formula; symmetry; case; method; remark; result; expt.
orthorhombic Ta5Rh; Cmmm, orthorhombic; neutral V_Ta (next to 4 Rh and 4 Ta), periodic cell with 36 atoms; HSE; -; density of states within about 0.4 eV of the Fermi energy 0.690 states/eV per atom; -
SrAuCuGe2; I-4m2; (100) surface, 8.7 Å film; PET-OMat-S (machine-learned potential); -; surface formation energy 0.8 J/m^2; -
monoclinic Hf2ZrSe6; C2/m, monoclinic; sheet, layer count 1; rev-vdW-DF2; -; IP 5.7 eV; -
Ag2HgSe2; P-1; Au substituting for Ag, 1 in 14; r²SCAN; -; "unit-cell parameter a 4.432 Å; b-axis length 4.402 Å; lattice parameter c 6.719 Å; mean distance between the dopant and its 2 nearest neighbours 2.459 Å; lattice volume change on a per-atom basis -0.033 %"; -
tetragonal Ti5Mn4Fe (1 0 1); P4/mmm, tetragonal; 8.6 Å slab; r²SCAN; doubtful; magnetic moment per atom 0.6 μ_B/atom; -
tetragonal ScZrTe; P4/nmm, tetragonal; -; PET-OMat-S (machine-learned potential); -; formation energy -0.7 eV/atom; -
orthorhombic Cs2GeP2; Ibam, orthorhombic; Al_Ge, substituted fraction x = 1/6; HSE; -; "theoretical largest Eg near the Fermi energy 1.794 eV; theoretical occupied-unoccupied gap 0.000 eV"; -
monoclinic BiSbSe2Te; P21/m, monoclinic; -; HSE06+D3; -; theoretical band-gap energy 1.0 eV; BiSbSe2Te (alloy, R-3m): band gap 0.26 eV (5 K, onset of infrared transmittance)
CdZnSSe; Pmm2; B-on-Zn substitution (site 2 of 3), 1 of 6 replaced; PET-OMat-S (machine-learned potential); -; substitution energy 2.8 eV; -
orthorhombic GaAl2PAs2 (0 0 1); Immm, orthorhombic; 22.7 Å slab; v2-sregTM; -; work function Φ 4.7 eV; -
inverse Heusler Mn2CoGe; F-43m, cubic; Zn_Co, doped with 25% zinc; r²SCAN; doubtful; "density of states within about 0.4 eV of the Fermi energy 0.523 states/eV per atom; spin polarization ratio near the Fermi energy 14.85 %; net magnetic moment of the simulation cell (spin only) 11.04 Bohr magnetons; max. atomic spin moment ms 3.462 Bohr magnetons"; -
rhombohedral NiSnO3 (nickel stannate); R-3, rhombohedral; (0001)-oriented surface, 9.2 Å slab; r²SCAN; -; magnetic moment per atom 0.4 μ_B/atom; -